Computed values

crystal & space group & method & remark & E$_{form}$ [eV atom⁻¹] & observed \\
\hline
ordered GeS$_{0.75}$Se$_{0.75}$Te$_{0.5}$ & P3m1 & LDA & doubtful: it includes the strain energy of another functional's geometry & -0.10 & - \\
BaSiN$_2$ & I$\bar{4}$2d & HSE & - & -1.11 & - \\
Tl$_2$NaInF$_6$ & I4/m & r²SCAN & - & -2.55 & - \\
Mg$_4$Cu$_2$In & R$\bar{3}$m & HSE & doubtful: it includes the strain energy of another functional's geometry & -0.04 & - \\
Sc$_2$AsSe & P4/mmm & TM & - & -1.60 & - \\
Cu$_5$Al & P$\bar{6}$2m & r²SCAN & - & -0.14 & - \\
TiNi$_2$In & Fm$\bar{3}$m & LDA & - & -0.40 & formation enthalpy -114 kJ/mol, or -0.295 eV per atom (by high-temperature direct reaction calorimetry) \\
ordered Sc$_{0.6}$Ga$_{0.2}$Al$_{0.2}$N & R3m & GGA-PBEsol & - & -1.36 & - \\
TiV$_5$Sb$_2$ & P$\bar{4}$m2 & HSE & - & -0.36 & - \\
Pb4Cd2S3Se3 & C2/m & LDA & doubtful: it includes the strain energy of another functional's geometry & -0.52 & - \\
K$_4$PdP$_2$S$_8$ & P$\bar{1}$ & MACE-MPA-0+D3(BJ) (machine-learned potential) & - & -0.95 & - \\
Ba$_2$AlTaO$_6$ & Fm$\bar{3}$m & GGA-PBEsol & - & -3.12 & - \\
TaZnAl$_2$ & I$\bar{4}$m2 & LDA+SOC & - & -0.21 & - \\
Mg$_2$Bi$_3$As & C2 & PET-OMat-S (machine-learned potential) & - & -0.07 & - \\
CaIn2SnO6 & R3 & r²SCAN & - & -2.14 & - \\
trigonal RbScGeCl6 & P312 & HSE & - & -1.81 & - \\